According to MACE-MPA-0 (machine-learned potential), Na4RuIrO6 in C2 has a formation energy per atom of -1.40 eV atom⁻¹.

At the PBE+D3(BJ) level, SnPtSe4 in P-3m1 shows a formation energy per atom of -0.36 eV atom⁻¹.

According to PET-OMat-S (machine-learned potential), ordered InP₀.₅As₀.₅ in Cm has a formation energy per atom of -0.23 eV atom⁻¹.

According to PBE+D3(BJ), Mg2GeO2Te2 in Cm (remark: doubtful: it includes the strain energy of another functional's geometry) has a formation energy per atom of -1.18 eV atom⁻¹.

According to MACE-MPA-0 (machine-learned potential), Sr₃NbTi₂O₉ in P4/mmm has a formation energy per atom of -3.18 eV atom⁻¹.

At the PET-MAD-S 1.6 (machine-learned potential) level, InGaAlP₃ in P3m1 shows a formation energy per atom of -0.51 eV atom⁻¹.

At the GGA-PBE level, ordered Sn₀.₅Ge₀.₅S in R3̄m shows a formation energy per atom of -0.30 eV atom⁻¹.

At the GGA-PBE level, ordered AlAs₀.₇₅P₀.₂₅ in P4̄3m shows a formation energy per atom of -0.52 eV atom⁻¹.

At the MACE-MPA-0 (machine-learned potential) level, Sn₄S₂SeTe in C2/m shows a formation energy per atom of -0.37 eV atom⁻¹.

At the PET-OMat-S (machine-learned potential) level, Cr₄AlGeC₂ in P6̄m2 shows a formation energy per atom of -0.16 eV atom⁻¹.

According to r²SCAN, IrCoNiSi₆ in Imm2 (remark: doubtful: it includes the strain energy of another functional's geometry) has a formation energy per atom of -0.46 eV atom⁻¹.

At the GGA-PBE level, ordered Ti₀.₅Hf₀.₅O₂ in Pmma shows a formation energy per atom of -3.18 eV atom⁻¹. As measured, Ti0.5Hf0.5O2 (orthorhombic alpha-PbO2 type, disordered, Pbcn) has a formation enthalpy of -3.513 eV/atom (powder, 298 K, oxide-melt solution calorimetry with tabulated oxide enthalpies).

According to MS2, SnPb4CGe4 in R3m has a formation energy per atom of 0.58 eV atom⁻¹.

At the GGA-PBEsol level, ordered Ta₁.₅Nb₁.₅Ge in R32 shows a formation energy per atom of -0.26 eV atom⁻¹.

According to SevenNet-l3i5 (machine-learned potential), antiperovskite Ca₃PbO in Pm3̄m has a formation energy per atom of -1.56 eV atom⁻¹.

According to rVV10, Ga₂AlBAs₄ in Pmm2 has a formation energy per atom of 0.32 eV atom⁻¹.

According to rev-vdW-DF2, Pb₂OSe in P4̄m2 has a formation energy per atom of -0.44 eV atom⁻¹.

According to rSCAN, ZrSi3O8 in Pm (remark: doubtful: it includes the strain energy of another functional's geometry) has a formation energy per atom of -3.01 eV atom⁻¹.

At the PET-OMat-S (machine-learned potential) level, YNbMo₄ in F4̄3m shows a formation energy per atom of 0.09 eV atom⁻¹.

At the GGA-PBE level, CeRhCd2In3 in P-4m2 (remark: doubtful: it includes the strain energy of another functional's geometry) shows a formation energy per atom of -0.32 eV atom⁻¹.

According to LDA, HfTaN in Pmn2₁ (ordered Pmn21 structure with 42% unlike-atom pairs) (remark: doubtful: it includes the strain energy of another functional's geometry) has a formation energy per atom of -1.40 eV atom⁻¹.

At the SevenNet-l3i5 (machine-learned potential) level, ordered Hf₁.₅Zr₁.₅O in C2 shows a formation energy per atom of -1.37 eV atom⁻¹.

At the RPBE level, GaAlPSb in R3m (remark: doubtful: it includes the strain energy of another functional's geometry) shows a formation energy per atom of -0.26 eV atom⁻¹.

According to GGA-PBEsol, MgCdZn₂S₄ in P3m1 (ordered P3m1 structure with 30% unlike-atom pairs) has a formation energy per atom of -0.89 eV atom⁻¹.

According to r²SCAN, cesium niobate in P4mm (remark: doubtful: it includes the strain energy of another functional's geometry) has a formation energy per atom of -2.73 eV atom⁻¹.

At the SevenNet-l3i5 (machine-learned potential) level, Cd₇S₃Se₂Te₂ in Imm2 shows a formation energy per atom of -0.57 eV atom⁻¹.

At the BLYP level, ordered Rb₀.₅Li₀.₅Au in P4/mmm shows a formation energy per atom of -0.47 eV atom⁻¹.

According to r2SCAN+D3(BJ), sodium germanate in Cmc2₁ (remark: doubtful: it includes the strain energy of another functional's geometry) has a formation energy per atom of -1.97 eV atom⁻¹.

At the LDA level, Ta₂NbP₃ in Pmc2₁ (remark: doubtful: it includes the strain energy of another functional's geometry) shows a formation energy per atom of -0.57 eV atom⁻¹.

At the GGA-PBE level, CdCrSeTe in R3m (remark: doubtful: it includes the strain energy of another functional's geometry) shows a formation energy per atom of -0.21 eV atom⁻¹.

At the rVV10 level, Ge₃HfSn₂O₉ in P4mm shows a formation energy per atom of -1.71 eV atom⁻¹.

At the r²SCAN level, spinel cobalt ferrite shows a formation energy per atom of -1.55 eV atom⁻¹. When it is measured, the formation enthalpy is -1089 kJ/mol, or -1.612 eV/atom (298 K, Kubaschewski's thermochemical tables).